C4OS5 (Pc): theory against experiment

### Volume
| source | value | notes |
|---|---|---|
| r2SCAN+D4 | 18.23 Å³/atom | calculated |
| r2SCAN+D3(BJ) | 18.04 Å³/atom | calculated |
| PET-MAD-S 1.6+D3(BJ) (machine-learned potential) | 18.09 Å³/atom | calculated |
| rVV10 | 17.91 Å³/atom | calculated |
| HSE06+D3 | 19.52 Å³/atom | calculated |
| expt. | 18.66 Å³/atom | 294 K, diffraction |